Calculated properties

Formula; Space group; Case; measured; Method; Remark; Result
CSi7; Amm2; -1.2% biaxial strain in the (100) plane; -; MEAM (force field); -; cell volume per atom 17.4 Å³ per atom
VTiO4; I-4m2; starting from the F222 structure; -; DFT (r2SCAN); doubtful: it includes the strain energy of another functional's geometry; total-energy difference E − E_Pmc21 -9.12 meV atom⁻¹
HfSrBaGeO6; F-43m; -; -; DFT (PBEsol); -; "Poisson's ratio (Voigt–Reuss–Hill average) 0.249; isotropic aggregate V_P 6.546 km/s; speed of sound (shear waves, polycrystal) 3.783 km/s; Debye temperature from elastic constants 537.6 K"
Hf2ZrTiSe8; P-42m; -; -; MACE-MPA-0 (machine-learned potential); -; lowest optical phonon frequency at Γ (imaginary shown as negative) 52.27 cm^-1
Ni6Gd3Si2; Im-3m; -; -; PBE+U; -; formation energy -0.59 eV atom⁻¹
Sn4SiGe3; Cm; -; -; DFT (PBEsol); -; cell volume per atom 28.1 Å³ per atom
Ca4RbAsO3; P-6m2; +0.8% [0001] uniaxial strain; -; DFT (PBE); -; "elastic strain energy 0.148 meV atom⁻¹; uniaxial stress (+ tensile, − compressive) 0.343 GPa"
GeHfO3; Amm2; -; -; MS2; -; calculated band gap 2.59 eV
gold monoselenide (AuSe); Fm-3m; -; -; r²SCAN+rVV10; -; electronic density of states near the Fermi level (within about 0.2 eV) 0.449 states/eV per atom
Mg2GeSiN4; I-4; at 10 GPa; -; PET-OMAD-S (machine-learned potential); -; cell volume per atom 10.6 Å³ per atom
TiNb4CN4; R3m; -; TiNb4CN4 (alloy, Fm-3m): Poisson's ratio = 0.24 (sound velocity); PET-OMat-S (machine-learned potential); -; "C44 145.6 GPa; Poisson's ratio (Voigt–Reuss–Hill average) 0.314; isotropic aggregate V_P 7.580 km/s; speed of sound (shear waves, polycrystal) 3.946 km/s; Debye temperature from elastic constants 593.3 K"
Al6P5As; P3m1; -; -; DFT (PBEsol); -; formation energy -0.55 eV atom⁻¹
Bi2Te2Se; R3m; -0.8% [1-100] uniaxial strain; -; GFN1-xTB (tight binding); -; cell volume per atom 28.8 Å³ per atom
cobalt monoboride (CoB); Pnma; -; band gap = 0 eV (a metal, no gap); DFT (PBE); -; calculated band gap 0.00 eV
ordered GaSe0.75S0.25; Cm; -; -; rev-vdW-DF2; -; formation energy -0.60 eV atom⁻¹
ordered In0.5Al0.5N; P3m1; (0001) plane strained biaxially by +1.6%; -; CHGNet 0.3.0+D3(BJ) (machine-learned potential); without LO-TO splitting; top zone-centre optical mode 661 cm^-1
SnGe3SSe3; Pm; +3.6% uniaxial strain along [010]; -; GW (G0W0 from PBE); -; calculated band gap 1.04 eV
Rb4CdAsP; R3m; -; -; HSE06@PBE; -; calculated min. direct gap 1.299 eV
HgCaAsI; Pmm2; -; -; DFT (PBEsol); -; electron effective mass m* 0.27 m_e
rock-salt PbTe; Fm-3m; -; band gap = 0.32 eV (rock salt, 300 K); hybrid DFT (HSE06); -; calculated band gap 1.08 eV
ordered Ga0.5Al0.5P; Cm; +1.2% [010] uniaxial strain; -; SevenNet-l3i5 (machine-learned potential); -; cell volume per atom 21.0 Å³ per atom
scandium(III) oxide (Sc2O3); Pbcn; fixed Y2O3 cell; -; DFT (PBE); -; electron effective mass m* 1.86 m_e
LiSrP; P-62m; -; -; HSE06@PBE; -; calculated min. direct gap 2.164 eV
Ta3CN2; Amm2; -; -; DFT (PBEsol); -; formation energy -1.02 eV atom⁻¹
AlBiO3; R3m; -3% biaxial strain in (0001), no Poisson relaxation; -; DFT (PBE); -; electron effective mass m* 0.29 m_e
SiC; P3m1; -; "SiC (3C, F-43m): Debye temperature = 1200 K; SiC (phase not stated): hardness = 24.52 GPa, longitudinal speed of sound = 13.06 km/s (approximate), transverse speed of sound = 7.74 km/s (ceramic, SiC-B grade, density 3.23 g/cm3); SiC (α, P63mc): Poisson's ratio = 0.14 (ceramic, sintered)"; EDIP (force field); -; "C44 142.2 GPa; Poisson's ratio (Voigt–Reuss–Hill average) 0.225; Vickers hardness (empirical model) 22.98 GPa; isotropic aggregate V_P 11.56 km/s; speed of sound (shear waves, polycrystal) 6.887 km/s; Debye temperature from elastic constants 1041 K"
Sc2YLaO6; R32; -; -; DFT (PBE); -; harmonic mean of the directional hole effective masses 0.821 m_e
Cr4NaF13; I-4; -; -; PBE+U; -; maximum local spin moment 2.900 μ_B
manganese dichloride (MnCl2); C2/m; -; -; DFT (PBE); -; maximum local spin moment 4.336 μ_B
ordered Ge0.75Si0.25O2; Immm; -; -; PBE0@PBE; -; calculated band gap 4.50 eV
Ni8Co8Hf6P7; Fm-3m; -; -; DFT (PBE); -; cell volume per atom 12.2 Å³ per atom
IrHf2ZrSi4; Pm; -; -; DFT (PBEsol); -; "mass density 9.743 g/cm3; ⟨d_NN⟩ 2.551 Å; cell parameter a 5.154 Å; b lattice parameter 3.834 Å; c 6.497 Å; β (conventional cell) 92.18 °"